crystal  symmetry  case  theory  remark  result  experimental value
GeN8Si4Sn  Pm  -  DFT-PBEsol  -  ρ 4.217 g cm⁻³; avg. NN distance r_NN 1.761 Å; length of lattice vector a 7.827 Å; length of lattice vector b 3.014 Å; cell length c 7.960 Å; β angle of the conventional unit cell 119.3 degrees  -
vacancy-ordered double perovskite Cl6Cs2Zr  -  V_Cs^0, simulation box of 36 atoms  DFT-PBEsol  -  computed largest spacing between adjacent energy levels near the Fermi level 3.625 eV; computed HOMO-LUMO energy gap ΔE_HL 0.000 eV  Cl6Cs2Zr (Fm-3m): optical gap 4.77 eV (nanostructure, UV-visible absorption onset)
wurtzite InP  P63mc  Sb_In, 1 out of 24  GW (G0W0@PBE)  -  computed HOMO-LUMO energy gap ΔE_HL 0.503 eV  -
(100) MoNi5 surface  Cmmm  3.6 Å thick film  vdW-DF-C09  doubtful: it includes the strain energy of another functional's geometry  γ_surf 3.24 J m⁻²  -
CdHgSTe  I212121  Ga substituting for Hg, 1 in 8  DFT (r2SCAN)  -  length of lattice vector a 6.239 Å; length of lattice vector b 6.255 Å; cell length c 12.36 Å; mean distance between the dopant and its 4 nearest neighbours 2.508 Å; change in cell volume per atom -0.469 %  -
(110) Co2CuPt2 surface  Imm2  4.3 Å thick film  SOGGA  -  net magnetization 0.89 μB per atom  -
Ti2V5W5  P3m1  W_Ti^0 (14-fold site), 36-atom supercell, elemental reference states  DFT (LDA)  doubtful: it includes the strain energy of another functional's geometry  E_f -0.18 eV  -
(11-20) ClHOSr surface  P63mc  4.1 Å thick film  SevenNet-0 (machine-learned potential)  -  γ_surf 0.41 J m⁻²  -
AlCo5NbTi  P4/mmm  -  PBEsol+DMFT  -  largest persistent d-electron local moment in the paramagnet 0.426 μ_B; largest unscreened (instantaneous) d-shell local moment 1.737 μ_B  -
BaNaO6Ta2  C2/m  N_O (site 2 of 2), 1 out of 18  DFT-PBEsol  -  ΔE_sub 2.78 eV  -
MgLaPt4Al2  R-3m  -  PET-OMAD-S (machine-learned potential)  -  wavenumber of the lowest-lying optical phonon at the Brillouin zone centre (negative if imaginary) 57.82 cm⁻¹  -
Ca2In4NO7  P1  middle one of the dopant pairs  DFT (r2SCAN)  -  total spin magnetic moment of the cell 2 μ_B; maximum local spin moment 0.519 μ_B  -
(100) GdKTe4 surface  P4/nbm  6.7 Å thick film  DFT (r2SCAN)  -  E_vac − E_VBM 5.18 eV  -
(100) Mo4Nb3W4 surface  C2/m  14.3 Å thick film  vdW-DF2  -  E_vac − E_F 4.62 eV  -
BaCaZnSe3  Cmcm  La substituting for Ba, 1 in 6  vdW-DF-C09  -  computed largest spacing between adjacent energy levels near the Fermi level 1.778 eV; computed HOMO-LUMO energy gap ΔE_HL 0.000 eV  -
KOsOBr4  -  Na substituting for K in a sheet, 1 in 4  DFT (r2SCAN)  -  degree of spin polarisation around E_F -8.76 %; maximum local spin moment 0.213 μ_B  -
Ag3Al2Cu  -  film, in (110) orientation,, ≈9-Å-thick layer with the outermost Ag substituted by Ir, indices in the ordered crystal's lattice basis  vdW-DF2  -  computed E_gap 0.00 eV  -
BPt  R-3m  Pd_Pt, 1 out of 14  MS1  doubtful: it includes the strain energy of another functional's geometry  ΔE_sub 0.07 eV  -
scheelite-type BaMoO4  I41/a  Gd substituting for Mo, 1 in 4  PBEsol+SOC  -  total spin magnetic moment of the cell 3.961 μ_B; maximum local spin moment 6.479 μ_B; largest magnitude of the atomic orbital moment μ_L 0.099 μ_B  -
CdSe4SnZn  I-4  V_Sn^0, 35-atom supercell, elemental reference states  DFT (r2SCAN)  -  E_f 4.12 eV  -
RbLiSnCl6  P312  (11-20) surface, 13.0 Å film  DFT (r2SCAN)  -  computed E_gap 1.89 eV  -
CuGe2P3  Cc  (010) surface, 17.0 Å film  r²SCAN+D3(BJ)-ATM  -  computed E_gap 0.00 eV  bulk CuGe2P3 (phase not stated): band gap 0.9 eV (298 K)
MgO2V  I41/amd  Sr_Mg, 1 out of 8  SOGGA11-X  -  computed largest spacing between adjacent energy levels near the Fermi level 4.453 eV; computed HOMO-LUMO energy gap ΔE_HL 4.453 eV; total spin magnetic moment of the cell 0.000 μ_B; maximum local spin moment 2.642 μ_B  -
MoVS4  Cm  sheet, 2 layers  SCAN+rVV10  -  cleavage energy 0.38 J m⁻²  -